Crystal & Space group & Case & Method & Result & observed \\
\hline
Ti$_{4}$TaN$_{5}$ & C2/m & - & r²SCAN & volume 9.7 Å³ per atom & - \\
Lu$_{3}$HfPt$_{4}$Sn$_{4}$ & P-43m & - & Meep, on r2SCAN & contrast of the mask's dense lines 95.0 %; mask's difference in best focus between two pitches 6.7 nm & - \\
Cu$_{3}$Si & P6$_{3}$/mmc & - & r²SCAN & product of λ and the phonons' mean square energy in r2SCAN, with any correction for spin-orbit coupling 166 meV²; logarithmic mean energy of the phonons that couple in r2SCAN, with any correction for spin-orbit coupling 19.8 meV & - \\
MoSe$_{2}$ & P-6m2 & carriers: electrons & PBEsol, with the gap widened to HSE06's & electronic permittivity with the gap widened to HSE06's 12.0; static permittivity with the gap widened to HSE06's 12.4 & - \\
CsPrMgS$_{3}$ & Cmcm & - & r2SCAN+rVV10 & shear modulus 16 GPa; Young's modulus 41 GPa & - \\
TmN & Fm-3m & - & r2SCAN+rVV10 & density 11.15 g/cm³ & density 10.84 g/cm³ (cubic, theoretical (fully dense) density) \\
Zr$_{5}$TiN$_{6}$ & P-3m1 & - & r²SCAN & density 6.99 g/cm³; energy above competing phases 39 meV/atom; cohesive energy 7.06 eV/atom; states at Fermi level 0.34 per eV per atom & - \\
Na$_{2}$Pt$_{2}$Ge & C2/c & - & r2SCAN, for the best-conducting or the mean polarisation & energy of the lowest plasmon for the best-conducting or the mean polarisation 10.59 eV & - \\
ZrNb$_{12}$N & I4/mmm & (001) face & r²SCAN & surface energy 2.12 J/m² & - \\
Bi$_{2}$SnTe$_{4}$ & R-3m & temperature: 600, bands: hse06, carriers: holes, doping: 19 & strained cells' stresses (r2SCAN+rVV10) & longitudinal modulus, as AMSET was given it 53 GPa & - \\
Sn$_{2}$GeRuS$_{4}$ & Cmc2$_{1}$ & - & r²SCAN & shear modulus 26 GPa; Young's modulus 65 GPa & - \\
HgGaAlSiAs$_{4}$ & P222 & (110) face & r²SCAN & surface energy 0.56 J/m² & - \\
SrMg$_{5}$Pd & Cmcm & - & r²SCAN & net magnetic moment 0.00 μB per atom & - \\
V$_{2}$SiO$_{4}$ & Fd-3m & temperature: 600 & Boltzmann equation in r2SCAN+U & mean width of the phonons, as a share of their frequency, at 600 K by the Boltzmann equation in r2SCAN+U 1.88 %; share of the lattice thermal conductivity that is tunnelling between modes at 600 K by the Boltzmann equation in r2SCAN+U 4.82 % & - \\
Ba$_{3}$CeRuO$_{6}$ & R-3c & - & r²SCAN & shear modulus 49 GPa; Young's modulus 127 GPa & - \\
BeCN$_{2}$ & I-42d & - & r2SCAN+rVV10 & formation energy -0.57 eV per atom & - \\
Zn3Mn5O8 & P1 & - & r2SCAN+U & formation energy -1.86 eV per atom & - \\
LiZnGaGeP$_{2}$S$_{2}$ & P-4 & - & HSE06 & theoretical band gap 1.97 eV & - \\
demicheleite-(I) (BiSI) & - & - & r²SCAN & theoretical least direct gap 2.19 eV & smallest direct gap 1.63 eV (room-temperature photoluminescence peak) \\
Ni$_{2}$BeGa & P4/mmm & - & r²SCAN & density 7.89 g/cm³; energy above competing phases 54 meV/atom; cohesive energy 4.35 eV/atom; states at Fermi level 0.42 per eV per atom & - \\
Mo$_{3}$Re$_{4}$Al & Im-3m & - & PBEsol & net magnetic moment 0.00 μB per atom & - \\
Se$_{2}$S & C2 & - & perturbation theory (r2SCAN) & electronic permittivity, as AMSET was given it 6.7 & - \\
In$_{4}$Se$_{2}$S & Pnnm & temperature: 300 & Boltzmann equation in r2SCAN+rVV10 & mean lattice thermal conductivity at 300 K by the Boltzmann equation in r2SCAN 0.96 W/(m K); lattice thermal conductivity in its worst direction at 300 K by the Boltzmann equation in r2SCAN 0.61 W/(m K); ratio of the best direction's lattice thermal conductivity to the worst's at 300 K by the Boltzmann equation in r2SCAN 2.36; mean width of the phonons, as a share of their frequency, at 300 K by the Boltzmann equation in r2SCAN 3.10 %; share of the lattice thermal conductivity that is tunnelling between modes at 300 K by the Boltzmann equation in r2SCAN 14.00 % & - \\
Sc$_{3}$AsSeS & P3m1 & - & r2SCAN+rVV10 & shear modulus 58 GPa; Young's modulus 144 GPa & - \\